Computed values

wurtzite zinc(II) selenide (space group P6_3mc) was studied in DFT-PBEsol, where its average volume per atom equals 23.0 Å³/atom. Experimentally, it has a volume of 22.39 Å³/atom (diffraction).

B1 lutetium monosulfide was studied in DFT-PBE, where its average volume per atom equals 19.4 Å³/atom. As measured, LuS (Fm-3m) has a volume of 19.21 Å³/atom (diffraction).

Within DFT-PBE, defect chalcopyrite CdGa2Te4 (space group I-4) is found to have an average volume per atom of 33.7 Å³/atom. In experiments on CdGa2Te4 (I-4), the volume is 31.32 Å³/atom (diffraction).

ZnSO4 (space group F-43m) was studied in PBE+D3(BJ), where its average volume per atom equals 20.4 Å³/atom. As measured, ZnSO4 (Pnma) has a volume of 11.48 Å³/atom (diffraction).

titanium monosilicide (space group Cmmm) (uniaxially strained by +1.5% along [001]) was studied in DFT (LDA), where its average volume per atom equals 13.8 Å³/atom.

ZnHgS2 (space group Cm) (+0.8% (001) biaxial strain) was studied in DFT-PBE, where its average volume per atom equals 23.5 Å³/atom.

NbFeSn2O6 (space group P4/mmm) (under 6 GPa pressure) was studied in DFT-PBEsol, where its average volume per atom equals 11.7 Å³/atom.

MoWS2Se2 (space group P3m1) (-1.2% (0001) biaxial strain) was studied in rev-vdW-DF2, where its average volume per atom equals 19.0 Å³/atom.

Within GFN1-xTB (tight binding), Si2GeSn (space group Cm) (uniaxially strained by +1% along [100]) is found to have an average volume per atom of 24.7 Å³/atom.

Within DFT (r2SCAN), AuSn2Sb2 (space group Aea2) (+2% biaxial strain in the (001) plane) (remark: doubtful: it relaxed to a cell whose proportions differ from the given one's by over 8%) is found to have an average volume per atom of 27.9 Å³/atom.

Within MACE-MPA-0 (machine-learned potential), SnSiO4 (space group P2) (under 3 GPa pressure) is found to have an average volume per atom of 13.7 Å³/atom.

CsScBr2Cl (space group P4/mmm) (+1.5% biaxial strain in the (110) plane) was studied in RPBE, where its average volume per atom equals 34.5 Å³/atom.